First-principles data

r2SCAN run on NaSbTe₂ in #160 finished: hole eff. mass (directional harmonic avg.) = 0.515 m0
MACE-MPA-0 (machine-learned potential) run on WTa₂C₂Si in #107 finished: C44 = 16.96 GPa, Voigt-Reuss-Hill Poisson ratio ν_VRH = 0.397, polycrystalline longitudinal sound velocity = 5.168 km/s, transverse acoustic velocity vT in polycrystalline form = 2.140 km/s, θD from the mean sound velocity = 303.9 K
r²SCAN+D3(BJ) run on LiC2HO2 in P-1, -1.5% uniaxial strain along [100] finished: relative permittivity εr (electronic contribution, averaged over directions) = 2.675, zero-frequency electronic refractive index (directional average) = 1.636
MS-PBEl run on HfGe₅N₈ in #82 finished: average electron effective mass = 0.22 m0
PET-OMAD-S (machine-learned potential) run on B2Al4Sb5As in P3m1 finished: Hill-averaged shear modulus GH = 33.25 GPa, Hill-averaged Young's modulus = 84.81 GPa, C11 = 104.9 GPa, C12 = 37.72 GPa, C13 = 35.43 GPa, C33 = 143.2 GPa
r²SCAN+D3(BJ) run on V₄Ba₅O₁₅ in #164 finished: lowest zone-center optical phonon frequency (negative if imaginary) = -325.2 cm⁻¹, relative permittivity εr (electronic contribution, averaged over directions) = 5.673, zero-frequency electronic refractive index (directional average) = 2.382
N12-SX run on GaAg₂BO₄ in #82, +0.75% (001) biaxial strain finished: atomic volume = 11.4 Å³ per atom
MACE-MPA-0 (machine-learned potential) run on ZnPdP in F-43m finished: lowest zone-center optical phonon frequency (negative if imaginary) = 80.26 cm⁻¹
TASK run on wurtzite ZnO, -3% (10-10) biaxial strain finished: theoretical direct gap Eg,dir = 2.029 eV; vs experimental value: unstrained ZnO (P63mc): band gap 3.44 eV (0 K, direct)
r2SCAN run on CsCdSb in P63/mmc finished: lowest zone-center optical phonon frequency (negative if imaginary) = 31.68 cm⁻¹
r²SCAN+rVV10 run on hexagonal SnMn₃ in #194 finished: atomic volume = 16.2 Å³ per atom; vs experimental value: volume 15.77 Å³/atom (diffraction)
SevenNet-0 (machine-learned potential) run on Pd₄W in #87 finished: atomic volume = 15.3 Å³ per atom
rVV10 run on TiSnO₃ in #11 finished: theoretical direct gap Eg,dir = 2.282 eV
PBEsol run on AuSr₃N in #221 finished: formation enthalpy = -0.57 eV per atom
PBEsol+D3(BJ) run on ordered BaAs₀.₂₅P₂.₇₅ in #1 finished: atomic volume = 23.4 Å³ per atom
PBEsol run on Au3NbSeS2Te in Cm finished: atomic volume = 26.3 Å³ per atom